Calculated properties

| Crystal | Space group | Method | Atomic volume [Å^3/atom] | lab value |
|---|---|---|---|---|
| LiIO3 | Pna21 | DFT (r2SCAN) | 14.2 | volume 14.56 Å³/atom (diffraction) |
| KUSi2O7 | P4/mbm | r2SCAN+U | 15.9 | volume 15.69 Å³/atom (293 K, diffraction) |
| MgVPt2 | P4/mmm | DFT (r2SCAN) | 15.0 | - |
| PuP4O12 | P-1 | DFT (r2SCAN) | 13.1 | - |
| La4Ni3Al16 | P4/mmm | DFT (r2SCAN) | 19.0 | - |
| MoCo2Zn | Fm-3m | DFT (r2SCAN) | 12.3 | - |
| SrYSi2 | Amm2 | DFT (r2SCAN) | 24.5 | - |
| TiF3 | Cmmm | r2SCAN+U | 15.4 | TiF3 (R-3c): volume 14.53 Å³/atom (diffraction) |
| La2Ge | Pnma | DFT (r2SCAN) | 31.5 | - |
| Ru4Al3Ge | Pmmm | DFT (r2SCAN) | 13.3 | - |
| Ni5ZnGa4 | P4/mmm | DFT (r2SCAN) | 11.8 | - |
| ScV4Al8 | I4/mmm | DFT (r2SCAN) | 16.5 | - |
| At4Cl | P1 | r2SCAN+rVV10 | 49.0 | - |
| DyPdGe | Imm2 | DFT (r2SCAN) | 19.3 | - |
| SrAl12O19 | P63mc | DFT (r2SCAN) | 9.2 | - |
| CsAgHgSe2 | Cmme | r2SCAN+rVV10 | 30.4 | - |